DFT results

Ge1 O6 Sc2 Ti1 [R3] was studied in MACE-MPA-0 (machine-learned potential), where its cell volume per atom equals 12 Å3/atom.
Within DFT-LDA, ordered NiSi$_{0.25}$Ge$_{0.75}$ [Pm] (-2.4% isotropic strain within the (100) plane) is found to have a cell volume per atom of 12 Å3/atom.
Ge1 Mg1 O3 [C2/m] (under uniaxial strain of -0.75% in the [100] direction) was studied in DFT (PBE), where its cell volume per atom equals 11 Å3/atom. In experiments on unstrained Ge1 Mg1 O3 (C2/c), the volume is 10.88 Å³/atom (293 K, diffraction).
Li2ClBr [Amm2] was studied in DFT (PBE), where its cell volume per atom equals 21 Å3/atom.